Q: What does r2SCAN give for NbW2TiO8 (Pmmm) (+1% uniaxial strain along [010])?
A: The cell volume per atom is 11 Å³ per atom.

Task: estimate the PBE result for MoGeSi (Cmcm) (+1.12% shear strain between [100] and [010]).
Answer: average DOS within approximately ±0.2 eV of the Fermi level 0.136 states/eV per atom, total energy per atom referenced to zero strain 0.929 meV atom⁻¹ and shear stress 1.829 GPa

Task: estimate the LDA result for a 2D sheet of MoTe2 (-0.5% biaxial strain in its plane) (remark: without LO-TO splitting).
Answer: highest Γ-point phonon frequency 300 cm^-1

Q: What does PBE give for YSeH (P-6m2)?
A: The a-axis length is 3.844 Å, the unit-cell parameter c is 3.917 Å, the density ρ is 5.596 g/cm³, the average nearest-neighbor distance ⟨dNN⟩ is 2.466 Å, the shortest Y–neighbor distance in the first coordination shell is 2.219 Å and the longest Y bond length in the first coordination shell is 2.219 Å.
In the lab, it shows a = 3.833 Å.

Q: What does LDA give for AlYO3 (R32)?
A: The cell volume per atom is 11 Å³ per atom.
In the lab, AlYO3 (P63/mmc) shows a volume of 12.34 Å³/atom (diffraction).

Task: estimate the AM05 result for CsCl-type AgLa.
Answer: calculated band gap Eg 0.0 eV
Measurements on AgLa (Pm-3m) find a band gap of 0 eV (a metal, no gap).

Task: estimate the PBE result for Ti5HfC3N3 (Pm) (+4.5% shear strain between [001] and [010]).
Answer: average DOS within approximately ±0.4 eV of the Fermi level 0.319 states/eV per atom, total energy per atom referenced to zero strain 12.53 meV atom⁻¹ and shear stress 8.679 GPa

Task: estimate the PBEsol result for TiSiO4 (I41md).
Answer: cell volume per atom 9 Å³ per atom